First-principles data

According to r2SCAN+U+rVV10, Mn2GdNa3O6 (No. 12) has a density of 5.06 g/cm³ and an energy above competing phases of 76 meV/atom.
According to r2SCAN meta-GGA, Y6Co2Ga (Immm) has a largest atomic moment of 1.16 μB, a magnetisation of 0.00 T, a size of the spin polarisation at Fermi level of 0.0 % and a lead of parallel spins over the best other order of -2 meV per magnetic atom.
According to r2SCAN meta-GGA, Al2ScLu (No. 225) has a volume of 20.2 Å³/atom.
At the r2SCAN meta-GGA level, InNi4Mg (No. 216) shows a density of 7.89 g/cm³, an energy above competing phases of 23 meV/atom, a cohesive energy of 3.92 eV/atom and a states at Fermi level of 0.89 per eV per atom.
According to HSE06 hybrid DFT, PdK2Br4 (No. 12) has a computed least direct gap of 2.79 eV. Experiment gives PdK2Br4 (P4/mmm) an optical gap of 1.82 eV (single crystal, 8 K, optical absorption).
At the HSE06 hybrid DFT level, Te2SO7 (No. 31) shows a computed least direct gap of 5.01 eV.
According to DFT (PBE), Cr2CdO5 (No. 15) has a largest atomic moment of 2.04 μB, a magnetisation of 0.48 T, a size of the spin polarisation at Fermi level of 100 % and a lead of parallel spins over the best other order of 34.8 meV per magnetic atom.
According to r2SCAN meta-GGA, Cr3ScMg2S8 (No. 166) has a volume of 19.5 Å³/atom.
According to r2SCAN meta-GGA, In2RhLi2 (No. 166) has a volume of 17.0 Å³/atom.
According to r2SCAN+D4, Ra2P2PoS5 (No. 2) has a volume of 28.8 Å³/atom.
At the r2SCAN meta-GGA level, TlZrGeTe (No. 129) shows a formation energy of -0.66 eV/atom.
According to r2SCAN meta-GGA, Cu3CaGe4O12 (No. 204) has a magnetic moment of 0.15 μB/atom.
At the r2SCAN+rVV10 level, KFe(CN)3 (Fm-3m) shows a formation energy of -0.17 eV/atom.
According to r2SCAN meta-GGA, Re2Ta (No. 194) has a shear modulus of 80 GPa and a Young's modulus of 222 GPa.
At the r2SCAN meta-GGA level, PbTh (No. 182) shows a formation energy of -0.28 eV/atom.
At the r2SCAN meta-GGA level, AgCs2As2O7 (No. 8) shows a largest atomic moment of 0.44 μB and a magnetisation of 0.00 T.
According to r2SCAN+rVV10, CaMgTe2 (P3m1) has a density of 3.98 g/cm³, an energy above competing phases of 115 meV/atom and a cohesive energy of 3.62 eV/atom.
According to r2SCAN+U, OsCrO4 (No. 14) has a density of 8.11 g/cm³.
At the r2SCAN+rVV10 level, Li2NiO2 (Immm) shows a magnetic moment of 0.00 μB/atom.
At the DFT (PBE) level, CrLiTe2 (No. 164) shows a largest atomic moment of 3.04 μB, a magnetisation of 0.00 T and a lead of parallel spins over the best other order of -1 meV per magnetic atom. Experimentally, it has an ordered moment of 3.09 μB (for Cr, 1.8 K, neutron powder diffraction).
According to DFT (PBE), Nb4GaSe8 (No. 216) has a density of 6.10 g/cm³, an energy above competing phases of 12 meV/atom, a cohesive energy of 4.79 eV/atom and a states at Fermi level of 0.64 per eV per atom.
At the r2SCAN meta-GGA level, CoY6Te2 (No. 38) shows a largest atomic moment of 1.31 μB, a magnetisation of 0.00 T, a size of the spin polarisation at Fermi level of 0.0 % and a lead of parallel spins over the best other order of -17 meV per magnetic atom.
According to r2SCAN+rVV10, MgCaRb2I6 (No. 225) has a magnetic moment of 0.00 μB/atom.
According to r2SCANh, ScNaS2 (No. 166) has a computed least direct gap of 3.55 eV, a density of 2.74 g/cm³ and an energy above competing phases of -171 meV/atom.
At the DFT (PBEsol) level, SnNi2Mg (No. 225) shows a magnetic moment of 0.00 μB/atom.
At the r2SCAN+D4 level, C5H3N2Cl5 (No. 1) shows a computed least direct gap of 2.89 eV.
According to r2SCAN meta-GGA, RuCs2H6Te (No. 164) has a Bader charge of H of -0.16 e.
According to HSE06 hybrid DFT, KAuTe (Ibam) has a computed least direct gap of 2.78 eV.
At the r2SCAN meta-GGA level, Cu3K2RbP2 (No. 166) shows a magnetic moment of 0.00 μB/atom.
According to r2SCAN meta-GGA, BaAl2S4 (P3121) has a magnetic moment of 0.00 μB/atom.
According to r2SCAN meta-GGA, Gd2Zr2N3 (C2/m) has a largest atomic moment of 6.96 μB, a magnetisation of 0.00 T, a size of the spin polarisation at Fermi level of 0.0 % and a lead of parallel spins over the best other order of -32 meV per magnetic atom.
At the r2SCAN meta-GGA level, Zn3AgLa (No. 63) shows a magnetic moment of 0.00 μB/atom.